Simulation summary

Within PBEsol, CaCuP (P6_3/mmc, #194) (uniaxially strained by +1.5% along [0001]) (remark: without LO-TO splitting) is found to have a maximum zone-center phonon frequency (no LO-TO splitting) of 311 cm-1.

AsB3NSb (P3m1, #156) was studied in PBEsol, where its mass density equals 5.368 g/cm3, its average nearest-neighbor distance equals 1.861 Å, its a-axis lattice constant equals 3.305 Å and its cell parameter along the c axis equals 15.90 Å.

CaInP2Rb (P-4m2, #115) (-1.2% equibiaxial strain in (001)) was studied in PBEsol, where its V/N equals 32.7 Å³/atom.

Within SevenNet-l3i5 (machine-learned potential), Fe2NiPt (Pmmm, #47) (remark: doubtful: it relaxed to a cell whose proportions differ from the given one's by over 8%) is found to have a G_Hill of 68.36 GPa, a Young's modulus (Voigt–Reuss–Hill average) of 180.7 GPa, a ν_VRH of 0.322, a longitudinal acoustic velocity (polycrystalline average) of 4.691 km s⁻¹, an aggregate shear-wave velocity V_S of 2.403 km s⁻¹ and a Debye temperature from elastic constants of 342.4 K.

In5P3As2 (Cm) (-1.5% uniaxial strain along [001]) was studied in mBJ, where its computed electronic band gap equals 1.09 eV. Experiment gives In5P3As2 (alloy, F-43m) a band gap of 0.93 eV (film, 4 K, photoluminescence).

Ga4LaPt4Y (P4mm, #99) (-1% equibiaxial strain in (001)) was studied in r²SCAN, where its V/N equals 18.7 Å³/atom.

fcc nickel was studied in PBE, where its net magnetic moment μ equals 0.67 μ_B/atom. When it is measured, the saturation moment per atom is 0.62 μB (experimental value quoted from the CRC Handbook).

Sn2GeTe3 (P-3m1) (+1.8% shear strain between [1-100] and [11-20]) was studied in PBE, where its strain energy E_s equals 1.042 meV/atom and its τ_shear equals 0.601 GPa.